DFT results

Calculations on Sc2CrNi9 (P4/mmm) (+0.5% uniaxial strain along [001]) with PBEsol+DMFT yield a calculated band gap of 0.00 eV.
With DFT (r2SCAN), we obtain for Zn2SnPbAs2Sb2 (P1, no. 1) a volume of 29.1 Å³ per atom.
With PBEsol+DMFT, we obtain for Hf2CrMn3 (R-3m, no. 166) (-1.2% equibiaxial strain in (10-10)) a largest lasting moment of a d shell in the paramagnet of 0.689 μB, a largest instantaneous moment of a d shell of 2.126 μB and a mass enhancement of the quasiparticles of 1.621.
With PET-OMat-S (machine-learned potential), we obtain for Ba4Sn2Sb5 (P2/m, no. 10) a shear modulus (Hill average) of 13.03 GPa, a Young's modulus (Hill average) of 34.42 GPa, a Poisson's ratio (Hill average) of 0.320, a longitudinal speed of sound in a polycrystal of 2.930 km/s, a transverse speed of sound in a polycrystal of 1.507 km/s and an elastic Debye temperature of 151.2 K.
Calculations on D023 MnPd3 (-4.5% equibiaxial strain in (001)) with SevenNet-0 (machine-learned potential) yield an energy relative to the unstrained cell of 22.85 meV/atom and a mean in-plane stress, positive in tension of -6.186 GPa.
Calculations on Hf3Ta2Se9Te (P3m1) with hybrid DFT (HSE06) yield a calculated band gap of 0.00 eV.
Calculations on LiCrS2 (P-3m1) with PBEsol+DMFT (remark: not the ground state) yield a largest lasting moment of a d shell in the paramagnet of 3.042 μB and a largest instantaneous moment of a d shell of 3.256 μB.
Calculations on C6H6N4O2 (P-1, no. 2) with rVV10 yield a volume of 9.1 Å³ per atom. Experimentally, it has a volume of 9.31 Å³/atom (153 K, diffraction).
Calculations on Ag2Al5 (C2/m, no. 12) with PET-OMat-S (machine-learned potential) yield a bulk modulus of 79 GPa.
Calculations on Hf9Cd3CN2 (P-3m1, no. 164) (at the lattice parameters of Ti9Cd3CN2) with DFT-PBEsol yield a density of states within about 0.4 eV of the Fermi level of 0.436 states/eV per atom.
With SevenNet-0+D3(BJ) (machine-learned potential), we obtain for LuScCu2O2Se2 (P4mm, no. 99) a lowest optical phonon at the zone centre (negative if imaginary) of 44.50 cm⁻¹.
With BLYP, we obtain for Cu3SbSe4 (Fmm2, no. 42) a density of states within about 0.4 eV of the Fermi level of 0.404 states/eV per atom.
Calculations on BaAl2Ga2O7 (P6_3/m, no. 176) (under 6 GPa pressure) with r2SCAN+rVV10+SOC yield a calculated smallest direct gap of 4.918 eV.
Calculations on TaP (P63mc) with DFT (r2SCAN) yield a density of 8.984 g/cm³, a mean distance to the nearest neighbour of 2.404 Å, a lattice constant a of 3.457 Å, a lattice constant c of 7.567 Å and a mean distance from the P site to its 4 nearest neighbours of 2.421 Å. Measurements on TaP (I41md) find a density of 11.1 g/cm³.
Calculations on K2AgCl (Cmcm, no. 63) (shear strain of +2.25% between the [001] and [100] directions) with GAM yield an energy relative to the unstrained cell of 0.536 meV/atom and a shear stress of 0.204 GPa.
Calculations on B1 scandium phosphide with DFT (r2SCAN) yield a density of states within about 0.2 eV of the Fermi level of 0.103 states/eV per atom and an energy relative to the NiAs type structure of -114.2 meV/atom.
Calculations on BaAl2HfO6 (P4/mmm, no. 123) with DFT (r2SCAN) yield a volume of 10.4 Å³ per atom.
With B3PW91, we obtain for CH4N2Se (Pmc2_1, no. 26) a calculated smallest direct gap of 4.414 eV.
Calculations on InGaAl5P7 (R3m, no. 160) (-1% equibiaxial strain in (0001)) with hybrid DFT (HSE06) yield a lattice constant a of 3.873 Å, a lattice constant c of 67.52 Å, a density of 3.046 g/cm³, a mean distance to the nearest neighbour of 2.374 Å, a shortest distance from P to its first shell of neighbours of 2.351 Å and a longest distance from P to its first shell of neighbours of 2.543 Å.
Calculations on TiFe2Ga (P4/mmm, no. 123) with rVV10 yield a net magnetic moment of 0.21 μB per atom.
Calculations on HfMo3N4 (C2/m, no. 12) (uniaxial [001] strain of -1%) with DFT (r2SCAN) yield a longest distance from Hf to its first shell of neighbours of 2.241 Å and a mean transverse strain of 0.229 %.
With PBE0, we obtain for Sr2LuSbO6 (C2/m) a calculated smallest direct gap of 6.285 eV and a median energy of the optical transitions of 11.71 eV.
Calculations on Ru2Ni3Ag3 (Pmm2) with hybrid DFT (HSE06) yield a density of states within about 0.2 eV of the Fermi level of 0.228 states/eV per atom, a spin polarisation near the Fermi level of -4.72 % and a largest spin moment on one atom of 2.055 μB.
Calculations on LuCr2AlO6 (R3, no. 146) with DFT-PBEsol yield a bulk modulus of 211 GPa.